First-principles data

optB88-vdW predicts that ScF3 in Pm-3m has a formation energy of -4.15 eV/atom. In the lab, ScF3 (Pm-3m) shows a formation enthalpy of -1629.2 kJ/mol (298 K). r2SCAN+D3 gives PdCrO2 in R-3m a formation energy of -1.70 eV/atom. r2SCAN+D4 predicts that Fe3Si in Fm-3m has a formation energy of -0.23 eV/atom. As measured, Fe3Si (Fm-3m) has a formation enthalpy of -103 kJ/mol (at 298 K, by metal solution calorimetry). r2SCAN+D4 gives mullite-type BiMn2O5 a formation energy of -1.93 eV/atom.